Calculations on Mg2SSe (P3m1) with r2SCAN yield a bulk modulus of 55 GPa.
With PBEsol, we obtain for RbTlSc₂Te₄ (P-6m2, hexagonal) a volume of 31.3 Å³/atom.
With r2SCAN, we obtain for K₄Li₂AlGaP₄ (I222, orthorhombic) ((001) in-plane biaxial strain of +1.5%, no out-of-plane cell relaxation) a hole mass (harmonic mean over directions) of 1.850 m_e, an energy relative to the unstrained cell of 2.303 meV/atom and a mean in-plane stress, positive in tension of 1.131 GPa.
Calculations on ordered MgS₀.₆Se₀.₄ (Cm, monoclinic) with PBE0 yield a calculated smallest direct gap of 4.640 eV.
Calculations on LaRhGa₄Si₂ (P4/mmm, tetragonal) with PBEsol yield a calculated band gap of 0.00 eV.
Calculations on CrCo₂ (Cm, monoclinic) (at 4 GPa) with PBEsol+DMFT yield a largest lasting moment of a d shell in the paramagnet of 0.292 μB, a largest instantaneous moment of a d shell of 2.026 μB and a mass enhancement of the quasiparticles of 1.504.
Calculations on Pb2HfNbO6 (P4/mmm) (P4/mmm order with 67% unlike pairs) with CHGNet 0.3.0 (machine-learned potential) yield a volume of 14.1 Å³/atom.
With PBEsol+DMFT, we obtain for Co₂PtGa₃ (P4/mmm, tetragonal) a calculated band gap of 0.00 eV.
Measurements on Cr3Ir (Pm-3n) at ambient pressure find a volume of 12.71 Å³/atom (diffraction). Calculations on Cr₃Ir (Pm-3n, cubic) (at 15 GPa) with PET-OMAD-S (machine-learned potential) yield a volume of 11.5 Å³/atom.
With PBEsol, we obtain for Zr₄Mo₄SiGe₃ (Pm, monoclinic) a formation energy of -0.69 eV/atom.
With r2SCAN, we obtain for CdHg₂S₂Se (R3m, rhombohedral) ((0001) biaxial strain, ε = -2.25%) a lattice constant a of 4.153 Å, a lattice constant c of 31.83 Å, a density of 6.880 g/cm³, a mean distance to the nearest neighbour of 2.558 Å, a shortest distance from S to its first shell of neighbours of 2.535 Å and a longest distance from S to its first shell of neighbours of 2.567 Å.
When unstrained C (R-3m) is measured, the volume is 8.74 Å³/atom (diffraction). With GFN1-xTB (tight binding), we obtain for rhombohedral graphite (C) (R-3m) (+1.5% uniaxial strain along [11-20]) a volume of 8.6 Å³/atom.
With GW (G0W0 from r2SCAN), we obtain for AsCl₅ (C2/m, monoclinic) (at 1.5 GPa) a calculated smallest direct gap of 3.067 eV.
With HSE06, we obtain for Y₄AsP₂Se (P2/m, monoclinic) a formation energy of -1.96 eV/atom.
With PBEsol, we obtain for Pd₅PbAs (P4/mmm, tetragonal) ((001) biaxial strain, ε = -2.4%) (remark: doubtful) a density of states within about 0.2 eV of the Fermi level of 0.344 states/eV per atom and an energy relative to the unstrained cell of 13.35 meV/atom.
Calculations on SiF4 (I-43m) with r2SCAN+D3(BJ) yield a calculated band gap of 8.89 eV.
Calculations on Ir2CoNiAl4 (P4mm) with HSE06 yield a formation energy of -0.92 eV/atom.
With HSE06, we obtain for YAu₃B₂ (P6/mmm, hexagonal) a calculated band gap of 0.00 eV.
Calculations on NaHgSe (C2/m, monoclinic) with PET-MAD-S 1.6 (machine-learned potential) yield a formation energy of -0.73 eV/atom.
Calculations on KTlZn₂P₂ (P-3m1, trigonal) (at the lattice parameters of RbTlZn₂P₂) with r2SCAN yield a calculated smallest direct gap of 1.397 eV.
With LDA, we obtain for Nb₂C (P-3m1, trigonal) ((10-10) biaxial strain, ε = +2.25%) a density of states within about 0.2 eV of the Fermi level of 0.425 states/eV per atom and a mean Fermi velocity of 3.422 10⁵ m/s.
With HSE06+D3, we obtain for C₄H₁₂Br₄FeP (F-43m, cubic) ((001) biaxial strain, ε = -1%) a volume of 15.5 Å³/atom.
With PBEsol+SOC, we obtain for a sheet of CdI2 a calculated band gap of 2.13 eV.
Calculations on Ruddlesden–Popper Sr₃V₂O₇ with LAK yield a density of states within about 0.4 eV of the Fermi level of 0.319 states/eV per atom, a spin polarisation near the Fermi level of 97.53 % and a largest spin moment on one atom of 1.013 μB.